Calculated properties

(0 0 1)-oriented orthorhombic PtRu₆Ta₅ surface [Immm], 12.7 Å thick layer by HSE06 → calculated energy band gap 0.00 eV
monoclinic I₆SnSr₂ [C2/m], atomically thin sheet, 2-layer slab by HISS+SOC → calculated energy band gap 3.16 eV
orthorhombic InO₄Sb [Cmmm] by LDA → calculated energy band gap 0.62 eV
V6CrGa [Pm-3] by v2-sregTM → calculated energy band gap 0.00 eV
AlMg₄Pd, slab model of the (100) surface, thickness ≈ 10 Å, Cd substituted for the outermost Mg by r²SCAN → calculated energy band gap 0.00 eV
La2Ni2O5 [C2/c] by HISS → calculated energy band gap 3.38 eV
Ba3STeSe [P2/m] by HSE06 → calculated energy band gap 2.55 eV
tetragonal Bi₂U [P4/nmm] by HSE06 (remark: not the ground state) → calculated energy band gap 0.00 eV; vs expt.: band gap 0 eV (a metal, no gap)
(1 1 0)-oriented tetragonal AuPt₅ surface [P4/mmm], 7.9 Å thick layer by HSE06 → calculated energy band gap 0.00 eV
(1 1 0)-oriented tetragonal NiRu₂Sc₃ surface [P4/mmm], 9.0 Å thick layer by PBEsol → calculated energy band gap 0.00 eV
monoclinic CdI₄V [C2/m] by v2-sregTM → calculated energy band gap 0.96 eV
monoclinic Cd₃S₃TeZn [Cm] by LDA → calculated energy band gap 0.22 eV
CrCo2 [Cmcm], (010) surface, 12.8 Å film by r²SCAN (remark: doubtful) → calculated energy band gap 0.00 eV
(0 1 0)-oriented orthorhombic In₂N₃Sc surface [Immm], 11.6 Å thick layer by HSE06 → calculated energy band gap 1.60 eV
tetragonal GaPdZr₂ [P4/mmm] by LDA → calculated energy band gap 0.00 eV
tetragonal Pd₈Ta [I4/mmm] by HSE06 → calculated energy band gap 0.00 eV
rhombohedral Ba₂IP [R3̄m] by HSE12+SOC → calculated energy band gap 2.20 eV
WAu [Pm-3m] by PBEsol → calculated energy band gap 0.00 eV
(0 0 1)-oriented tetragonal GeVZr surface [I4/mmm], 21.6 Å thick layer by vdW-DF-C09 → calculated energy band gap 0.00 eV
(1 1 0)-oriented tetragonal GaRu₄Ti₅ surface [P4/mmm], 4.3 Å thick layer by HSE06 → calculated energy band gap 0.00 eV
Bi₂GaIn, slab model of the (110) surface, around 13 Å in thickness, indices relative to the ordered structure's axes by HSE06 → calculated energy band gap 0.00 eV
Pb2CdSeTe2 [Imm2], (010) surface, 9.3 Å film by MS-PBEl → calculated energy band gap 0.52 eV
triclinic HLi₂PS₄ [P1] by HSE06 → calculated energy band gap 3.72 eV
(0 1 0)-oriented monoclinic N₂Sc₄Se₃ surface [C2/m], 7.3 Å thick layer by HSE06 → calculated energy band gap 2.36 eV
(1 1 0)-oriented tetragonal CrMn₂Si surface [P4/mmm], 3.9 Å thick layer by PBEsol+SOC (remark: doubtful) → calculated energy band gap 0.00 eV
(112̄0)-oriented rhombohedral AlCdSSb surface [R3m], 8.5 Å thick layer by HISS → calculated energy band gap 2.40 eV
(1 0 0)-oriented tetragonal BIn₂Sb₃ surface [I4̄m2], 8.5 Å thick layer by r²SCAN → calculated energy band gap 0.00 eV
Rh₅Zn, slab model of the (101) surface, ≈10-Å-thick layer, film plane {331} in the underlying cubic frame by SOGGA → calculated energy band gap 0.00 eV
F₃Ir₂O₂, slab model of the (001) surface, around 11 Å in thickness, indices relative to the ordered structure's axes by HSE03 → calculated energy band gap 0.00 eV
rhombohedral Ir₂RhSc₄ [R3̄m] by HSE06 → calculated energy band gap 0.00 eV
monoclinic Bi₅S₄SbTe₅ [Cm] by HISS+SOC → calculated energy band gap 0.28 eV
hexagonal AlCaMg [P6̄2m] by HSE03 → calculated energy band gap 0.00 eV